{"formula": "B1 lead telluride", "case": "at 2 GPa", "experiment": "PbTe (6-coordinated, Fm-3m) at ambient pressure: bulk modulus = 38.9 GPa", "xc": "PET-OMAD-S (machine-learned potential)", "bulk modulus B [GPa]": 52}
{"formula": "WVC2", "sg": "Pmm2", "xc": "PET-MAD-S 1.6 (machine-learned potential)", "bulk modulus B [GPa]": 275}
{"formula": "wurtzite ZnO", "sg": "P63mc", "case": "-0.75% biaxial strain in the (0001) plane", "experiment": "unstrained ZnO (hexagonal, P63mc): bulk modulus = 143 GPa (polycrystal, 293 K)", "xc": "DFT (PBEsol)", "bulk modulus B [GPa]": 152}
{"formula": "MgTe", "sg": "Cmc21", "xc": "PET-OMAD-S (machine-learned potential)", "bulk modulus B [GPa]": 36}
{"formula": "MgIn2GeN4", "sg": "I-4", "xc": "DFT (PBEsol)", "bulk modulus B [GPa]": 146}
{"formula": "Mg2KRbF6", "sg": "Fm-3m, No. 225", "xc": "DFT (PBEsol)", "bulk modulus B [GPa]": 74}
{"formula": "AgRu3", "sg": "P4/mmm, No. 123", "xc": "r2SCAN meta-GGA", "bulk modulus B [GPa]": 231}
{"formula": "HgZnS2", "sg": "P-4m2, No. 115", "xc": "DFT (PBEsol)", "bulk modulus B [GPa]": 69}
{"formula": "GaAl2N3", "sg": "P-3m1", "xc": "DFT (PBEsol)", "bulk modulus B [GPa]": 253}
{"formula": "Ta3NbC4", "sg": "P4/mmm", "xc": "PET-OMat-S (machine-learned potential)", "bulk modulus B [GPa]": 309}
{"formula": "ZnSiN2", "sg": "R3m", "xc": "revPBE+D3(BJ)", "bulk modulus B [GPa]": 189}
{"formula": "Ru2AgTi", "sg": "I-4m2, No. 119", "xc": "PET-OMat-S (machine-learned potential)", "bulk modulus B [GPa]": 196}
{"formula": "zinc-blende beryllium selenide", "sg": "F-43m, No. 216", "experiment": "bulk modulus = 92.2 GPa", "xc": "DFT (PBEsol)", "bulk modulus B [GPa]": 79}
{"formula": "Al3NiAg", "sg": "P3m1, No. 156", "xc": "PET-OMat-S (machine-learned potential)", "bulk modulus B [GPa]": 109}
{"formula": "Zn2HgS3", "sg": "P3m1, No. 156", "xc": "DFT (PBEsol)", "bulk modulus B [GPa]": 70}
{"formula": "Ag", "sg": "Fm-3m", "experiment": "bulk modulus = 103.8 GPa (300 K, adiabatic)", "xc": "DFT (PBEsol)", "bulk modulus B [GPa]": 119}
{"formula": "GaInN2", "sg": "P-4m2, No. 115", "xc": "PET-OMAD-S (machine-learned potential)", "bulk modulus B [GPa]": 152}
{"formula": "MoWN2", "sg": "P3m1, No. 156", "xc": "DFT (PBEsol)", "bulk modulus B [GPa]": 301}
{"formula": "RhCu", "sg": "P4/mmm, No. 123", "xc": "DFT (PBE)", "bulk modulus B [GPa]": 184}
{"formula": "Ti3Ru2", "sg": "I4/mmm, No. 139", "xc": "DFT (PBEsol)", "bulk modulus B [GPa]": 201}
{"formula": "Mg2K2SbP", "sg": "Imma, No. 74", "xc": "DFT (PBEsol)", "bulk modulus B [GPa]": 25}
{"formula": "perovskite-type Rh3LaB", "xc": "PET-OMAD-S (machine-learned potential)", "bulk modulus B [GPa]": 162}
{"formula": "Sn3Se2Te", "sg": "P-3m1", "xc": "PET-OMAD-S (machine-learned potential)", "bulk modulus B [GPa]": 46}
{"formula": "CuBa2O2Br", "sg": "R-3m, No. 166", "xc": "PET-OMAD-S (machine-learned potential)", "bulk modulus B [GPa]": 43}
{"formula": "L12 Ag3Au", "xc": "PET-OMAD-S (machine-learned potential)", "bulk modulus B [GPa]": 123}
{"formula": "cristobalite-like boron phosphate", "case": "+1% equibiaxial strain in (110)", "experiment": "BPO4 (I-4): bulk modulus = 56 GPa (powder, high-pressure X-ray diffraction)", "xc": "DFT (PBEsol)", "bulk modulus B [GPa]": 54}
{"formula": "AlN (aluminum nitride)", "sg": "F-43m, No. 216", "experiment": "AlN (hexagonal, P63mc): bulk modulus = 207.9 GPa", "xc": "DFT (PBEsol)", "bulk modulus B [GPa]": 201}
{"formula": "scheelite-type NaO4I", "sg": "I4_1/a, No. 88", "xc": "PET-OMAD-S (machine-learned potential)", "bulk modulus B [GPa]": 28}
{"formula": "Ga3P2Sb", "sg": "P3m1, No. 156", "xc": "PET-OMAD-S (machine-learned potential)", "bulk modulus B [GPa]": 66}
{"formula": "2H-SiC", "sg": "P63mc", "case": "+3% biaxial strain in the (0001) plane", "experiment": "unstrained SiC (phase not stated): bulk modulus = 224 GPa", "xc": "DFT (PBEsol)", "bulk modulus B [GPa]": 178}
{"formula": "Nb3CN", "sg": "R3m", "xc": "DFT (PBEsol)", "bulk modulus B [GPa]": 269}
{"formula": "AlCu", "sg": "P63/mmc", "xc": "MACE-MPA-0 (machine-learned potential)", "bulk modulus B [GPa]": 120}